M08-HX predicts that Cu2ZnSnS4 (space group Pmn21) (at 12 GPa) has a theoretical band gap of 4.60 eV.
MS1 gives MnAl2Ge (space group Cmcm) (spins alternating (100) planes) a D(E) averaged from about 0.4 eV below to about 0.4 eV above E_F of 0.266 states/eV per atom, a maximum site-projected spin moment of 1.635 Bohr magnetons and a ΔE vs. FM start of -48.03 meV per Mn atom.
rMS-RPBEl gives RbIn2TlSe4 (space group P-6m2) a theoretical minimum direct band gap of 1.252 eV.
EAM (force field) predicts that Co6NiPd5 (space group #71) (remark: doubtful: it relaxed to a cell whose proportions differ from the given one's by over 8%) has a bulk modulus of 181 GPa.
MACE-MPA-0+D3(BJ) (machine-learned potential) predicts that KLaO6SnZr (space group #112) has a maximum zone-centre phonon frequency ω_max of the modelled cell of 751.8 cm⁻¹ and an energy per atom referenced to the I-4 atomic arrangement of 14.88 meV per atom.
evGW@r2SCAN predicts that Pb7S8Sn (space group #225) (remark: doubtful: the gap is so narrow that the bands may be crossed or inverted) has a theoretical band gap of 0.09 eV.
PET-OMAD-S+D3(BJ) (machine-learned potential) gives C2H6IP (space group #61) a frequency of the lowest Γ-point optical mode (negative values denote imaginary frequencies) of -51.10 cm⁻¹.
SevenNet-l3i5 (machine-learned potential) gives BiIrO8Tl2 (space group #65) a bulk modulus of 94 GPa.
rVV10 predicts that Hf2S5TaTe (space group #156) (+0.8% isotropic strain within the (0001) plane) has a theoretical band gap of 0.00 eV.
r²SCAN gives Co2Ir3Mo (space group #12) a D(E) averaged from about 0.2 eV below to about 0.2 eV above E_F of 0.845 states/eV per atom, a spin polarization around the Fermi energy of -37.76 % and a maximum site-projected spin moment of 1.599 Bohr magnetons.
GGA-PBEsol predicts that FeHfLiO6Ti (space group #146) has a maximum site-projected spin moment of 3.933 Bohr magnetons.
mBEEF gives AgAl2Cu3Ir2 (space group #160) (-1% isotropic strain within the (0001) plane) a D(E) averaged from about 0.2 eV below to about 0.2 eV above E_F of 0.421 states/eV per atom.
TM gives ilmenite-type NiO3Ti a magnetization M of 0.00 μB per atom. Measurements on it find a saturation moment per atom of 0.446 μB (in a saturating field, 1.5 K, pulsed-field magnetisation).
GGA-PBEsol predicts that Cd2O4Pt (space group #65) (in the Ca2PtO4 lattice) has a Θ_D (elastic) of 319.5 K.
EV93 predicts that HgIn4P4Se (space group #160) (in the HgIn4P4S lattice) has a theoretical band gap of 0.92 eV.
B3LYP predicts that CSe2 (space group #136) (under 3 GPa) has a theoretical band gap of 2.61 eV.
GGA-PBEsol predicts that HfTiPd4 (space group Pmma) has a heat of formation of -0.73 eV atom⁻¹.
GFN1-xTB (tight binding) predicts that AlAs2Ga4P3 (space group #44) has a mean atomic volume of 22.7 Å³ per atom.
r²SCAN gives hexagonal InNi3 (uniaxial [0001] strain of -1.6%) an average Poisson strain of 0.505 %.
r²SCAN gives AgLaZn2 (space group #225) (in the ZrAgZn2 lattice) a D(E) averaged from about 0.2 eV below to about 0.2 eV above E_F of 0.269 states/eV per atom and an average band velocity magnitude at E_F of 5.870 10⁵ m/s.
GGA-PBEsol predicts that Ga2Li2Y (space group #139) has a D(E) averaged from about 0.2 eV below to about 0.2 eV above E_F of 0.477 states/eV per atom.
SevenNet-l3i5 (machine-learned potential) gives BiF6V (space group #148) a bulk modulus of 6 GPa.
rVV10 gives InS2Sb (space group #160) (+1.5% biaxial strain in (0001), no Poisson relaxation) a theoretical band gap of 0.55 eV.
PBEsol+DMFT gives Al2GaRh3Zr3 (space group #38) a theoretical band gap of 0.00 eV.